We ran r2SCAN+rVV10 on neutral antisite Ga on the Fe sublattice (site 1 of 2) in Co8 Fe3 Ga5 (R-3m) (48-site supercell, all Δμ = 0 relative to the elemental phases) (remark: doubtful: it includes the strain energy of another functional's geometry) and found that its energy of formation is 0.57 eV. We ran DFT (r2SCAN) on Mg5 Ta1 Zr3 (Imm2) and found that its ΔEf is 0.07 eV/atom. We ran DFT (LDA) on a neutral missing Ir atom in Ir1 Ni3 Si2 (Pmc2_1) (24-atom simulation cell) and found that its average DOS within approximately ±0.4 eV of the Fermi level is 0.326 states/eV per atom. We ran DFT (r2SCAN) on Ca1 In4 Ti2 (I4/mmm) and found that its ρ_calc is 6.378 g cm⁻³, its average nearest-neighbor distance ⟨dNN⟩ is 2.959 Å, its unit-cell parameter a is 7.402 Å, its length of lattice vector c is 5.655 Å and its avg. distance from In to its 11 NNs is 3.114 Å. We ran MS-B86bl on C5 Mo1 Ta2 Zr2 (C2/m) and found that its average DOS within approximately ±0.4 eV of the Fermi level is 0.283 states/eV per atom. When a neutral missing P atom (site 3 of 6) in ordered Ta0.375Nb0.625P (Amm2) (32-site supercell, all Δμ = 0 relative to the elemental phases) is calculated with BEEF-vdW, the energy of formation is 4.05 eV. We ran hybrid DFT (HSE06) on the (100) Au1 Ba1 Sn3 surface (I4mm) (5.0 Å thick film) and found that its average DOS within approximately ±0.2 eV of the Fermi level is 0.567 states/eV per atom. When As substituting for Si (site 9 of 9) in Ge7Si9 (Cm) (1 in 27) is calculated with SCAN (remark: doubtful: the result may owe much to the strain of another method's geometry), the calculated max. energy gap near EF is 0.597 eV. When Pt4InP (P4/mmm) is calculated with DFT (r2SCAN), the unit-cell parameter a is 3.889 Å and the length of lattice vector c is 6.932 Å. We ran DFT (LDA) on a neutral missing Co atom in Co1 Cu1 O3 (R-3) (40-site supercell, all Δμ = 0 relative to the elemental phases) (remark: doubtful: it includes the strain energy of another functional's geometry) and found that its energy of formation is 5.82 eV. When the (11-20) Al2 In2 N3 P1 surface (P3m1) (8.5 Å thick film) is calculated with r2SCAN+SOC, the ionization potential is 4.72 eV. We ran DFT (r2SCAN) on C substituting for N (site 3 of 6) in Sc4In3AlN8 (Pmm2) (1 in 16) and found that its unit-cell parameter a is 3.205 Å, its lattice constant b is 6.442 Å, its length of lattice vector c is 8.973 Å, its mean distance between the dopant and its 6 nearest neighbours is 2.277 Å and its relative variation of the volume per atom is 0.698 %. We ran hybrid DFT (HSE06) on the (100) Cu2 Ge1 S3 surface (Imm2) (9.4 Å thick film) (remark: doubtful: it includes the strain energy of another functional's geometry) and found that its γ_surf is 0.34 J m-2. When the (10-10) Au1 Cu5 surface (P-62m) (7.8 Å thick film) is calculated with DFT-PBEsol, the γ_surf is 1.75 J m-2. When S3 Ta1 Te1 W1 (Cm) is calculated with rVV10, the average DOS within approximately ±0.2 eV of the Fermi level is 0.556 states/eV per atom, the Voigt–Reuss–Hill shear modulus is 26.36 GPa, the aggregate Young's modulus Y (VRH) is 66.46 GPa and the ν (Hill average) is 0.261. When the (100) surface of W2Mo8Cr (C2/m) (7.6 Å film) is calculated with HSE12, the calculated energy band gap is 0.00 eV. When Al2 Ga1 In3 Mn6 (Cm) is calculated with DFT-PBEsol, the V/N is 14.6 Å³ per atom. When In1 Pd2 Sr1 (R-3m) is calculated with DFT-PBEsol, the ΔEf is -0.62 eV/atom. When Ir is calculated with LDA (VWN), the average DOS within approximately ±0.4 eV of the Fermi level is 0.896 states/eV per atom. We ran DFT (r2SCAN) on ZrIrCuGa (F-43m) and found that its unit-cell parameter a is 6.289 Å, its ρ_calc is 11.13 g cm⁻³, its average nearest-neighbor distance ⟨dNN⟩ is 2.723 Å and its avg. distance from Ga to its 8 NNs is 2.723 Å. We ran DFT (r2SCAN) on Cr2 Fe6 V1 (Immm) (remark: doubtful) and found that its magnetic moment is 1.04 μB/atom. When the (010) Hf1 O4 V1 surface (P2/c) (5.1 Å thick film) is calculated with DFT-PBEsol, the E_vac − EF is 4.96 eV. When W substituting for Si in β-Y2Si2O7 (C2/m) (1 in 6) is calculated with DFT-PBEsol, the total spin moment per cell is 2 Bohr magnetons and the highest spin magnetic moment among all atomic sites is 0.827 Bohr magnetons. We ran DFT (r2SCAN) on As1 Li3 (Immm) and found that its static εr is 20.7. When the (101) Ge1 La2 Pd2 surface (P4/mbm) (10.6 Å thick film) is calculated with DFT (r2SCAN), the average DOS within approximately ±0.2 eV of the Fermi level is 0.514 states/eV per atom. When K2 Ni1 O2 (I4/mmm) is calculated with LDA+U, the V/N is 18.1 Å³ per atom. As measured, it has a volume of 20.06 Å³/atom (diffraction). We ran r2SCAN+rVV10 on a B atom occupying a Co lattice site in delafossite PdCoO2 (1 out of 7) and found that its average DOS within approximately ±0.4 eV of the Fermi level is 0.194 states/eV per atom. We ran r2SCAN+D3(BJ) on As1 Cl1 Te1 (P6_3mc) and found that its V/N is 26.8 Å³ per atom. We ran PBEsol+D3(BJ) on a neutral P interstitial in Al6BP7 (R3m) (42-atom cell) and found that its calculated max. energy gap near EF is 0.253 eV and its calculated gap between the highest occupied and lowest unoccupied levels is 0.000 eV. We ran DFT-PBEsol on a Pb atom occupying a Mg lattice site in Al1 Mg2 Rh2 (P4/mbm) (1 out of 12) and found that its average DOS within approximately ±0.4 eV of the Fermi level is 0.316 states/eV per atom. We ran PET-MAD-S 1.6 (machine-learned potential) on Cd4 S1 Te4 Zn1 (Imm2) and found that its lowest optical-branch frequency at the BZ center (negative for an imaginary mode) is 28.07 cm-1. When a Ru atom occupying a Fe lattice site in Fe1 Li1 O6 Sn2 (C2/c) (1 out of 4) is calculated with hybrid DFT (HSE06) (remark: not the ground state), the calculated gap between the highest occupied and lowest unoccupied levels is 1.743 eV, the total spin moment per cell is 16 Bohr magnetons and the highest spin magnetic moment among all atomic sites is 4.156 Bohr magnetons.